Simulation summary

Formula  Space group  Case  experimental value  Functional  Remark  Result
BiScO3  R3c  on the lattice of BiFeO3  -  PBE  -  lowest optical-branch frequency at the BZ center (negative for an imaginary mode) 93.66 cm^-1
CaSnO2  P4mm  -  -  LDA  -  computed band gap 1.55 eV
In2Al3N5  R3m  +2% biaxial strain in the (0001) plane  -  LDA  -  harmonic average of the effective mass of holes over crystal directions 0.513 m₀
SrMg2Bi2  P-3m1  -  -  r2SCAN  -  computed band gap 1.08 eV
InC  P63/mmc  -  -  PBEsol  without LO-TO splitting  maximum zone-center phonon frequency (no LO-TO splitting) 479 cm^-1
Mo2SbS2  P21/m  -1% biaxial strain in the (001) plane  unstrained Mo2SbS2 (P21/m): volume = 18.68 Å³/atom (diffraction)  CHGNet 0.3.0 (machine-learned potential)  -  mean atomic volume 19.2 Å³ per atom
Ga2AlAs3  P3m1  -2.4% biaxial strain in the (10-10) plane  -  GW (G0W0@PBE)  -  computed smallest valence-to-conduction band gap at the same k-point 1.296 eV
Ge2Si3  R3m  +1% biaxial strain in the (0001) plane  -  PET-OMat-S (machine-learned potential)  -  strain energy per atom 2.416 meV/atom; mean in-plane normal stress in the tension-positive convention 1.753 GPa
BaGe  Cmcm  -  a = 5.057, b = 11.942, c = 4.299 Å (diffraction, on the paper's own axes)  LDA  -  a 4.939 angstrom; b-axis lattice constant 11.80 angstrom; c-axis lattice parameter 4.175 angstrom; volumetric mass density 5.732 g/cm^3; average nearest-neighbour interatomic distance 2.967 angstrom; d_min(Ba–any atom) 3.352 angstrom
Sr2SnTiO6  P4/mmm  -  -  HSE06  -  computed smallest valence-to-conduction band gap at the same k-point 3.844 eV
LiNbCl6  R-3  -  -  PW91  -  formation enthalpy -1.44 eV atom⁻¹
demicheleite-(Br) (BiSBr)  -  -3% biaxial strain in the (100) plane  unstrained BiSBr (Pnma): highest zone-centre phonon = 286.7 cm⁻¹ (Raman spectroscopy)  PBE+D3(BJ)  without LO-TO splitting  maximum zone-center phonon frequency (no LO-TO splitting) 291 cm^-1
Na2LiAg2F5  Imm2  at 3 GPa  -  TPSS  -  computed smallest valence-to-conduction band gap at the same k-point 1.440 eV
GeSi9  Cm  -2% uniaxial strain along [010]  -  PBE  -  computed smallest valence-to-conduction band gap at the same k-point 0.835 eV
CdRh2O4 spinel  -  on the lattice of ZnRh2O4  -  PBE  -  conduction-band effective mass 0.51 m₀
CdScGaC2  P-4m2  -  -  r2SCAN  -  mean atomic volume 15.8 Å³ per atom
MgZn3S2Se2  P3m1  -0.75% uniaxial strain along [0001]  -  PBE  -  a 3.996 angstrom; c-axis lattice parameter 13.02 angstrom; volumetric mass density 4.081 g/cm^3; average nearest-neighbour interatomic distance 2.422 angstrom; min. Se–1NN distance 2.459 angstrom; largest Se–ligand distance in the first coordination shell 2.514 angstrom
PrLiOS  P4/nmm  -  -  r2SCAN  -  max. atomic spin moment m_s 1.842 μ_B
InF3  R-3c  -  band gap = 8.2 eV  PBEsol  -  computed smallest valence-to-conduction band gap at the same k-point 4.168 eV
Al2SiO5  Pnnm  +4.5% uniaxial strain along [001]  unstrained Al2SiO5 (andalusite, Pnnm): band gap = 9.2 eV (300 K, normal-incidence specular reflectance)  PW91  -  computed smallest valence-to-conduction band gap at the same k-point 4.700 eV
wurtzite InP  P63mc  -  InP (P63mc): band gap = 1.42 eV (nanostructure, 300 K, photoluminescence)  PBEsol  -  computed band gap 0.66 eV
ScInAlN3  P3m1  -  -  PBE  -  conduction-band effective mass 0.48 m₀
SiGe  Imm2  +1% biaxial strain in the (001) plane  Si0.5Ge0.5 (alloy, amorphous): optical gap = 1.43 eV (film, hydrogenated a-Si,Ge:H, about 50 at.% Ge, magnetron sputtered, Tauc plot)  GFN1-xTB (tight binding)  doubtful: the gap is so narrow that the bands may be crossed or inverted  computed band gap 0.07 eV
L12 MgAg3  -  -  -  PBEsol  -  lowest optical-branch frequency at the BZ center (negative for an imaginary mode) 107.3 cm^-1
PdMnSbBi  P3m1  +1.5% biaxial strain in the (0001) plane, other dimensions held  -  PBEsol  -  net spin moment 0.00 μB per atom
La2ScVO6  P4/mmm  -  -  PET-OMat-S (machine-learned potential)  -  mean atomic volume 13.0 Å³ per atom
In4SbAs2P  P-42m  -  -  GFN1-xTB (tight binding)  -  mean atomic volume 29.2 Å³ per atom
Hf2Ta  P3m1  on the lattice of Ti2Ta  -  LDA  -  average DOS within approximately ±0.4 eV of the Fermi level 1.277 states/eV per atom
GaAlSb2  P-4m2  -3% biaxial strain in the (001) plane, other dimensions held  -  RPBE  -  lowest optical-branch frequency at the BZ center (negative for an imaginary mode) 56.23 cm^-1
Hf2AuCuSi4  P-4m2  +1.6% biaxial strain in the (110) plane  -  PET-MAD-S 1.6 (machine-learned potential)  -  mean atomic volume 16.2 Å³ per atom
AuGaSSe  R3m  -  -  PET-OMat-S (machine-learned potential)  doubtful: it includes the strain energy of another functional's geometry  formation enthalpy -0.06 eV atom⁻¹
wolframite NiWO4  -  spins ferromagnetic  NiWO4 (P2/c): volume = 10.65 Å³/atom (diffraction)  r2SCAN  -  mean atomic volume 10.6 Å³ per atom